First-principles data

* orthorhombic Ag2CuSn (space group Pmn2_1): PBE cell volume per atom 18.1 Å³ per atom
* Pb3ZrTi2O9 (space group Pmm2), -1% biaxial strain in the (001) plane: PET-MAD-S 1.6 (machine-learned potential) cell volume per atom 13.5 Å³ per atom
* 33R-SiC, ε_[1-100] = +0.5%, uniaxial: PET-MAD-S 1.6+D3(BJ) (machine-learned potential) cell volume per atom 10.3 Å³ per atom; vs observed: unstrained SiC (P3m1): volume = 10.34 Å³/atom (diffraction)
* monoclinic TaNb2P3 (space group Cm), ε_[010] = -3%, uniaxial: MACE-MPA-0+D3(BJ) (machine-learned potential) cell volume per atom 14.9 Å³ per atom
* α-WP2, ε_[001] = +1.2%, uniaxial: LDA cell volume per atom 14.4 Å³ per atom; vs observed: unstrained WP2 (C2/m): volume = 14.60 Å³/atom (diffraction)
* tetragonal Sr2ZrTiO6 (space group P4mm): PBEsol cell volume per atom 13.0 Å³ per atom
* α-GeS: rev-vdW-DF2 cell volume per atom 20.8 Å³ per atom; vs observed: volume = 20.54 Å³/atom (diffraction)
* rhombohedral TiSiC2 (space group R3m), under biaxial strain of +2% in the (0001) plane: PET-MAD-S 1.6+D3(BJ) (machine-learned potential) cell volume per atom 11.9 Å³ per atom